Task: estimate the r2SCAN result for AuPd (No. 141).
Answer: volume per atom 16.2 Å³/atom

Experiment gives ScCuO2 (P63/mmc) a volume of 12.77 Å³/atom (50 K, diffraction).
Task: estimate the r2SCAN result for 2H-ScCuO2 (No. 194).
Answer: volume per atom 12.7 Å³/atom

Q: What does r2SCAN give for MgSiSbP (No. 24)?
A: The volume per atom is 25.1 Å³/atom.

Task: estimate the r2SCAN result for Ga2NiCo (No. 123).
Answer: volume per atom 11.8 Å³/atom

Task: estimate the r2SCAN result for ThPd5Ag2 (I4/mmm).
Answer: volume per atom 17.2 Å³/atom

In experiments on V5O9 (P-1), the volume is 10.00 Å³/atom (diffraction).
Q: What does r2SCAN+rVV10 give for Magnéli phase V5O9?
A: The volume per atom is 9.9 Å³/atom.

Task: estimate the r2SCANh result for In2CaO4 (No. 14).
Answer: volume per atom 13.8 Å³/atom

Q: What does r2SCAN+rVV10 give for ZrPbO4 (No. 13)?
A: The volume per atom is 13.0 Å³/atom.